Computed values

Compound  Symmetry  experiment  Functional  Result
BaCa2Sb2  P-3m1  -  r2SCAN  density 3.92 g/cm³; energy above competing phases -43 meV/atom; cohesive energy 3.56 eV/atom
Sn(SeO3)2 (tin(IV) selenite)  P21/c, no. 14  -  r2SCAN  net magnetic moment 0.00 μB/atom
SrGaSbO  P3m1  -  r2SCAN  computed band gap 1.23 eV
K2SO4  Pnma  -  r2SCAN  electronic permittivity 2.28; lowest optical vibration 47 cm⁻¹; highest vibration at Γ, with the longitudinal shift 1189 cm⁻¹; width of negative permittivity between 770 and 1250 cm⁻¹ 47 cm⁻¹
AcSbTe  P4/nmm  -  rev-vdW-DF2  net magnetic moment 0.00 μB/atom
perovskite PdCaH3  -  -  r2SCAN  formation energy -0.58 eV/atom
Ga2Hg2K  I4/mmm, no. 139  -  PBE  formation energy -0.11 eV/atom
CaNbO4H  P21, no. 4  -  r²SCAN, of the electrons alone, at long wavelengths  refractive index 2.035; birefringence 0.198
PtNi2Si  I4/mcm, no. 140  -  r2SCAN  formation energy -0.49 eV/atom
Al2Pd2La  P4/nmm, no. 129  -  r2SCAN  volume 19.7 Å³/atom
PbF2 (lead fluoride)  Amm2, no. 38  PbF2 (Fm-3m): volume 17.38 Å³/atom (diffraction)  r2SCAN  volume 15.8 Å³/atom
perovskite NiLiH3  -  -  PBEsol  rise of the phonon-limited resistivity with temperature at 300 K 0.64 % per K